We ran r2SCAN+rVV10 on filled skutterudite Ru4LaSb12 and found that its volume per atom is 23.7 Å³/atom.

We ran r2SCAN0 on CsCl-type rhodium aluminide and found that its unit-cell parameter a is 2.954 Å. As measured, it has a = 2.981 Å (B2).

We ran optB86b-vdW on triclinic copper tungstate (space group P-1) and found that its unit-cell parameter a is 4.705 Å, its b-axis lattice constant is 4.899 Å, its unit-cell edge length c is 5.905 Å, its interaxial angle alpha is 87.65 degrees, its lattice angle β is 82.49 degrees and its angle between the a and b axes is 87.07 degrees. In the lab, it shows a = 4.709, b = 5.845, c = 4.884 Å (triclinic cuproscheelite, powder x-ray diffraction, on the paper's own axes).

We ran PBE+D3 on alpha-quartz GeO2 (space group P3121) and found that its unit-cell parameter a is 4.993 Å and its unit-cell edge length c is 5.724 Å. In experiments on GeO2 (P3121), a = 4.987, c = 5.652 Å (alpha-quartz type, 300 K, diffraction).

We ran optB86b-vdW on alpha-zinc phosphide (space group P4_2/nmc) and found that its unit-cell parameter a is 8.066 Å and its unit-cell edge length c is 11.344 Å. As measured, it has a = 8.11, c = 11.47 Å (Zn3P2 type).

We ran revTPSS on ScCo2 (space group Fd-3m) and found that its magnetic moment per atom is 0.59 μ_B/atom.

When face-centered cubic platinum is calculated with BLYP, the elastic stiffness c33 is 237 GPa, the elastic stiffness c44 is 31.4 GPa and the elastic stiffness c66 is 31.4 GPa. As measured, it has a C44 of 76.5 GPa (single crystal, 300 K).

We ran PBEsol on rock-salt strontium telluride and found that its calculated band gap is 1.57 eV. Experimentally, it has a smallest direct gap of 3.6 eV (optical spectroscopy).

When strontium nitrate (space group Pa-3) is calculated with r²SCAN, the low-frequency dielectric constant is 5.6. Experimentally, it has a static permittivity of 5.33 (powder, 292 K, radio-frequency dielectric measurement).

We ran r²SCAN on jeppeite (potassium hexatitanate) (space group C2/m) and found that its formation enthalpy is -3.21 eV per atom.

When MgCu2-type Fe2Y is calculated with vdW-DF3-opt2, the magnetic moment per atom is 0.96 μ_B/atom. As measured, Fe2Y (Fd-3m) has a saturation moment per atom of 0.9333 μB.

When erbium aluminum garnet (Er3Al5O12) is calculated with r2SCAN+D3, the unit-cell parameter a is 11.899 Å. As measured, it has a = 11.98 Å (garnet).

When InBiBa2S5 (space group Cmc2_1) is calculated with revPBE+D3, the calculated band gap is 1.50 eV. In the lab, InBiBa2S5 (Cmc21) shows a band gap of 1.55 eV.

We ran PET-OMat (a learned potential that was trained on PBE), at its own relaxed structure and not DFT's on hexagonal FeGe (space group P6/mmm) and found that its formation enthalpy is -0.14 eV per atom.

When half-Heusler NiTiSb is calculated with PBE+D3, the unit-cell parameter a is 5.873 Å. When NiTiSb (F-43m) is measured, a = 5.878 Å (diffraction).

We ran PBE0 on beta-sodium ferrite (remark: in its own antiferromagnetic order) and found that its magnetic moment per atom is 0.00 μ_B/atom. As measured, NaFeO2 (R-3m) has a saturation moment per atom of 1.25 μB (in a saturating field, pulsed-field magnetization to 25 T).

We ran optB86b-vdW on AlTa4C3 MAX phase and found that its bulk elastic modulus is 245 GPa. When AlTa4C3 (P63/mmc) is measured, the bulk modulus is 261 GPa (powder, anvil cell compression).

When Fe4PrP12 (space group Im-3) is calculated with HSEsol (remark: 4f moments left out), the magnetic moment per atom is 0.03 μ_B/atom.

We ran revPBE on L21 AlZrPd2 and found that its volume per atom is 17.1 Å³/atom.

When ZnCo2O4 (space group Fd-3m) (on the r2SCAN+U structure) is calculated with an optimally tuned hybrid with spin-orbit coupling, the calculated band gap is 2.41 eV. Measurements on ZnCo2O4 (Fd-3m) find an optical gap of 2.26 eV (film, optical transmission).

We ran revPBE on Ca2Ge (space group Pnma) and found that its calculated minimum direct band gap is 0.37 eV.

We ran PBEsol on scheelite lithium gadolinium fluoride (r2SCAN-optimized structure) (remark: on the structure from r²SCAN) and found that its electronic contribution to the dielectric constant is 2.47.

When gadolinium hexaboride (space group Pm-3m) is calculated with r2SCAN0, the unit-cell parameter a is 4.089 Å. In the lab, it shows a = 4.109 Å (CaB6 type, single crystal, X-ray diffraction).

When perovskite KCoF3 (space group Pm-3m) is calculated with revPBE+D3 (remark: of the electrons alone, at long wavelengths), the refractive index n is 1.71 and the birefringence δ is 0.000. When it is measured, the refractive index is 1.468 (powder, at 589 nm, grain immersion).

We ran RPBE on NaAsS2 (space group P2_1/c) (remark: it relaxed far from the starting structure) and found that its formation enthalpy is -0.58 eV per atom.

We ran r2SCAN+D4 on diaspore (aluminium oxyhydroxide) (space group Pnma) and found that its unit-cell parameter a is 9.392 Å, its b-axis lattice constant is 2.836 Å and its unit-cell edge length c is 4.379 Å. As measured, it has a = 9.425 Å (Pbnm b is Pnma a, on the paper's own axes).

We ran HSEsol on auricupride (AuCu3) and found that its bulk elastic modulus is 156 GPa. Experimentally, it has a bulk modulus of 152 GPa.

We ran PBEsol on boron subphosphide (space group R-3m) and found that its volume per atom is 8.7 Å³/atom.

When PbAg7P3S12 (space group P2_1/c) is calculated with B3LYP (remark: it relaxed far from the starting structure), the calculated band gap is 3.08 eV. Experiment gives PbAg7P3S12 (monoclinic) a band gap of 2.09 eV.

We ran BEEF-vdW on delta-CsPbI3 (space group Pnma) and found that its calculated minimum direct band gap is 2.61 eV.

We ran r2SCAN+D3 on rock-salt silver bromide (space group Fm-3m) (remark: of the electrons alone, at long wavelengths) and found that its refractive index n is 2.30 and its birefringence δ is 0.000. As measured, it has a refractive index of 2.253 (bromargyrite (halite type), at 589 nm).

When Cs2HgCl4 (space group Pnma) is calculated with r²SCAN, the elastic stiffness c44 is 1.2 GPa.